DFT results

Al7MgSr2 (space group P-4m2, No. 115) by LDA -> atomic volume 22 Å3/atom
BeTe (space group P-3m1, No. 164) by SevenNet-0+D3(BJ) (machine-learned potential) (remark: doubtful: it relaxed to a cell whose proportions differ from the given one's by over 8%) -> atomic volume 22 Å3/atom
Fe2Co2Al7 (space group C2/m) by r2SCAN -> formation enthalpy -0.3 eV atom⁻¹
H4MnAs3NS6 (space group R3, No. 146) by r2SCAN -> theoretical E_gap 1.9 eV [measured: band gap 2.08 eV (optical absorption edge)]